Within DFT (r2SCAN), Al2CS (R-3m, #166) is found to have a cell volume per atom of 16 A^3/atom.
Within DFT (r2SCAN), SrAg2SiS4 (I222, #23) is found to have a cell volume per atom of 22 A^3/atom.
Within r2SCAN+rVV10, BaLaCuTe3 (Pnma, #62) is found to have a cell volume per atom of 33 A^3/atom. Experimentally, it has a volume of 32.60 Å³/atom (diffraction).
Hf2Pd3Au (P4mm, #99) (no spin) was studied in DFT (r2SCAN), where its cell volume per atom equals 17 A^3/atom.
Within r2SCAN+rVV10, Tl3AsS3 (R3m, #160) is found to have a cell volume per atom of 26 A^3/atom. As measured, it has a volume of 26.41 Å³/atom (diffraction).
Pt3Bi2Se2 (I213) was studied in DFT (r2SCAN), where its cell volume per atom equals 23 A^3/atom.
POBr3 (Pnma, #62) was studied in HSE06+D3, where its cell volume per atom equals 27 A^3/atom. Experiment gives POBr3 (Pnma) a volume of 29.13 Å³/atom (diffraction).
Within r2SCAN+rVV10, cinnabar (HgS) (P3221, #154) is found to have a cell volume per atom of 24 A^3/atom. Experimentally, HgS (P3221) has a volume of 23.55 Å³/atom (diffraction).
LiCd2InSe4 (Pmn21, #31) was studied in DFT (r2SCAN), where its cell volume per atom equals 28 A^3/atom.
PaIn (P-6m2) was studied in DFT (r2SCAN), where its cell volume per atom equals 25 A^3/atom.
Within DFT (r2SCAN), Sc2OSe2 (C2/m, #12) is found to have a cell volume per atom of 20 A^3/atom.
Lu2W3O12 (Pbcn) was studied in r2SCANh, where its cell volume per atom equals 20 A^3/atom.
Zn2ZrO4 (P4322) was studied in hybrid DFT (HSE06), where its cell volume per atom equals 12 A^3/atom.
AlSiP3 (Pnma, #62) was studied in DFT (r2SCAN), where its cell volume per atom equals 18 A^3/atom. Measurements on it find a volume of 17.61 Å³/atom (diffraction).
Within hybrid DFT (HSE06), Sr3Ga3Ge2TaO14 (P321, #150) is found to have a cell volume per atom of 14 A^3/atom.
Within r2SCAN+D4, La2Au (Pnma) is found to have a cell volume per atom of 30 A^3/atom.